PBEsol run on Hf₂ZrCP (R3m) finished: formation enthalpy = -0.84 eV per atom
MACE-MPA-0 (machine-learned potential) run on beta1-Ni₃Si finished: formation enthalpy = -0.44 eV per atom; vs experimental value: formation enthalpy = -149 kJ/mol, or -0.386 eV/atom (298 K)
MACE-MPA-0 (machine-learned potential) run on Hf₃Zr₄Sn (Pmm2) finished: formation enthalpy = -0.11 eV per atom
PBE+D3(BJ)+SOC run on Al₃N₂P (Amm2) (remark: doubtful: it includes the strain energy of another functional's geometry) finished: formation enthalpy = -0.20 eV per atom
r2SCAN+D3(BJ) run on GaAl₂As₃ (Cm), Cm order with 39% unlike pairs (remark: doubtful: it includes the strain energy of another functional's geometry) finished: formation enthalpy = -0.55 eV per atom
LAK run on MoSnS₂Se₂ (P3m1) (remark: doubtful: it includes the strain energy of another functional's geometry) finished: formation enthalpy = -0.37 eV per atom
r2SCAN run on NiAs-type CrSb (P63/mmc) finished: formation enthalpy = -0.11 eV per atom; vs experimental value: formation enthalpy = -6 kJ/mol (give or take 0.028, at 298 K, by direct synthesis calorimetry)
PBE run on wurtzite SiGe (P6₃mc) finished: formation enthalpy = 0.04 eV per atom
PET-OMAD-S (machine-learned potential) run on CdSnNAs (R3m) finished: formation enthalpy = 0.32 eV per atom
PBE+D3(BJ) run on TaS₂ (R-3m) finished: formation enthalpy = -1.14 eV per atom; vs experimental value: TaS2 (phase not stated): formation enthalpy = -354 kJ/mol (298.15 K)
PBE run on VMoO₅ (I4mm) finished: formation enthalpy = -2.06 eV per atom
PBEsol run on double perovskite LiBa₂ReO₆ (Fm-3m) finished: formation enthalpy = -2.46 eV per atom